PET-OMat-S (machine-learned potential) run on orthorhombic MnFeNi2P2 (space group Pmn21, No. 31) finished: formation energy per atom = -0.5 eV atom⁻¹
r2SCAN meta-GGA run on 2H-CuAlO2 finished: formation energy per atom = -2.3 eV atom⁻¹
rVV10 run on trigonal TiZr3Se4Te4 (space group P3m1, No. 156) (remark: doubtful: it includes the strain energy of another functional's geometry) finished: formation energy per atom = -1.0 eV atom⁻¹
r2SCAN meta-GGA run on orthorhombic HfZr2MoN4 (space group Pmm2, No. 25) finished: formation energy per atom = -1.6 eV atom⁻¹
DFT (PBEsol) run on In4Ga2P3As3 (space group Cm) finished: formation energy per atom = -0.2 eV atom⁻¹
SevenNet-0 (machine-learned potential) run on tetragonal Au4Cl3Br (space group P4/mmm, No. 123) finished: formation energy per atom = 0.2 eV atom⁻¹
PET-OMAD-S (machine-learned potential) run on tetragonal CaHfCd2Sn4 (space group P4/mmm, No. 123) finished: formation energy per atom = -0.3 eV atom⁻¹
vdW-DF run on hexagonal Na4NCl (space group P-6m2, No. 187) (remark: doubtful: it includes the strain energy of another functional's geometry) finished: formation energy per atom = -0.5 eV atom⁻¹
vdW-DF-cx run on cubic InBaH3 (space group Pm-3m, No. 221) finished: formation energy per atom = -0.2 eV atom⁻¹
DFT (PBEsol) run on orthorhombic Mg3Zr2O7 (space group Cmc21, No. 36) finished: formation energy per atom = -3.1 eV atom⁻¹
PW91 run on B2 MgAg finished: formation energy per atom = -0.3 eV atom⁻¹ [lab value: formation enthalpy -0.191 eV per atom (at 273 K, by solution calorimetry)]
DFT-LDA run on Hf2CS2 (space group I4/mmm) (remark: doubtful: it includes the strain energy of another functional's geometry) finished: formation energy per atom = -0.9 eV atom⁻¹
SevenNet-0 (machine-learned potential) run on monoclinic Zr4PtZn (space group C2/m, No. 12) finished: formation energy per atom = -0.5 eV atom⁻¹
SevenNet-0 (machine-learned potential) run on orthorhombic Hg3Ag3P2 (space group Pmmm, No. 47) finished: formation energy per atom = 0.2 eV atom⁻¹
DFT (PBEsol) run on NaLiGa2Te4 (space group P-42c) finished: formation energy per atom = -0.5 eV atom⁻¹
DFT-LDA run on BeBi3PS4 (space group P-43m) finished: formation energy per atom = -0.3 eV atom⁻¹
PBE+D3(BJ) run on trigonal TiSn2S3Se3 (space group P3m1, No. 156) finished: formation energy per atom = -0.7 eV atom⁻¹
DFT (PBEsol) run on monoclinic CdHg5Te6 (space group C2, No. 5) (remark: doubtful: it includes the strain energy of another functional's geometry) finished: formation energy per atom = -0.1 eV atom⁻¹
SevenNet-l3i5 (machine-learned potential) run on tetragonal IrNi3Si8 (space group P4/mmm, No. 123) (remark: doubtful: it relaxed to a cell whose proportions differ from the given one's by over 8%) finished: formation energy per atom = -0.4 eV atom⁻¹
r2SCAN meta-GGA run on orthorhombic IrCo2NiAl4 (space group Pmm2, No. 25) (remark: doubtful: it includes the strain energy of another functional's geometry) finished: formation energy per atom = -0.7 eV atom⁻¹
DFT (PBE) run on rhombohedral Y4Co9Si5 (space group R-3m, No. 166) finished: formation energy per atom = -0.6 eV atom⁻¹
SevenNet-l3i5 (machine-learned potential) run on hexagonal RhCu (space group P-6m2, No. 187) finished: formation energy per atom = 0.1 eV atom⁻¹
DFT-LDA run on fluorite HfO2 finished: formation energy per atom = -3.8 eV atom⁻¹ [lab value: HfO2 (phase not stated): formation enthalpy -271 kcal/mol (298 K)]
MACE-MPA-0+D3(BJ) (machine-learned potential) run on orthorhombic ScInN2 (space group Imma, No. 74) finished: formation energy per atom = -1.0 eV atom⁻¹